PBE+D3(BJ) predicts that B1 zinc monoxide has a K_0 of 178 GPa. Measurements on ZnO (Fm-3m) find a bulk modulus of 194 GPa (powder, 300 K, high-pressure X-ray diffraction).
GFN1-xTB (tight binding) predicts that W4S5Se3 (P3m1) (-3% biaxial strain in the (0001) plane, other dimensions held) has a strain-induced change in total energy of 24.28 meV atom⁻¹ and an average in-plane normal stress (+ tensile, − compressive) of -7.807 GPa.
r2SCAN+D3(BJ) predicts that rubidium chloride (Fm-3m) (lattice parameters set to KCl values) has a Voigt–Reuss–Hill shear modulus of 10.01 GPa, a Young's modulus (Voigt–Reuss–Hill average) of 27.66 GPa, a C11 of 98.40 GPa, a C12 of 9.40 GPa and a C44 of 0.99 GPa. In experiments on unstrained RbCl (NaCl structure, Fm-3m), the Young's modulus is 19.73 GPa (polycrystal, 298 K, Voigt-Reuss-Hill average of single-crystal constants, from single-crystal elastic constants). In experiments on unstrained RbCl (rock salt, Fm-3m), the shear modulus is 7.63 GPa (295 K, Hill average from single-crystal stiffnesses, ultrasonic pulse).
PBE0 predicts that CdZnGa4O8 (F-43m) has a calculated band gap E_g of 4.44 eV.
LDA gives La3RuAl2O9 (Cmmm) a density of electronic states g(E) within roughly 0.4 eV on either side of the Fermi level of 0.171 states/eV per atom.
PBE gives FePtPdNi (Cmmm) (+1.5% equibiaxial strain in (001)) a density of electronic states g(E) within roughly 0.2 eV on either side of the Fermi level of 0.994 states/eV per atom, a spin polarization near E_F of -50.14 %, a max. atomic spin moment m_s of 3.053 μB, a strain-induced change in total energy of 5.970 meV atom⁻¹ and an average in-plane normal stress (+ tensile, − compressive) of 4.872 GPa.
MACE-MPA-0 (machine-learned potential) gives KLaZrO4 (P4/nmm) (on the lattice of KLaTiO4) a frequency of the lowest Γ-point optical mode (negative values denote imaginary frequencies) of 56.12 1/cm.
PBEsol predicts that WMo (Cmmm) (+2.4% equibiaxial strain in (100), other strain components zero) has a frequency of the lowest Γ-point optical mode (negative values denote imaginary frequencies) of 132.6 1/cm.
SevenNet-l3i5 (machine-learned potential) predicts that Ga4P2AsSb (Pmm2) has a frequency of the lowest Γ-point optical mode (negative values denote imaginary frequencies) of 67.80 1/cm.
HSE06@PBE predicts that α-cadmium(II) sulfate (+3% equibiaxial strain in (100)) has a calculated band gap E_g of 4.85 eV.
LDA gives NaS (P-62m) (at 6 GPa) a volume of 18.5 A^3/atom. Experimentally, NaS (R-3m) at ambient pressure has a volume of 26.23 Å³/atom (diffraction).
vdW-DF-C09 gives bismuth cobaltate (R3c) (remark: doubtful) a density of electronic states g(E) within roughly 0.2 eV on either side of the Fermi level of 0.354 states/eV per atom.
PET-OMat-S (machine-learned potential) predicts that TiWCo4 (F-43m) has a polycrystalline P-wave velocity of 5.902 km/s, a speed of sound (shear waves, polycrystal) of 3.345 km/s and a Debye temperature Θ_D from the average sound velocity of 482.9 K.
CHGNet 0.3.0 (machine-learned potential) predicts that a freestanding sheet of Ga2SeTe2 has a frequency of the lowest Γ-point optical mode (negative values denote imaginary frequencies) of -28.65 1/cm.
MACE-MPA-0 (machine-learned potential) predicts that CuCo4Ni3 (P-4m2) has a frequency of the lowest Γ-point optical mode (negative values denote imaginary frequencies) of 144.4 1/cm.
PBE+D3(BJ) gives Al3AsSb2 (Imm2) an effective mass of electrons of 0.36 m0.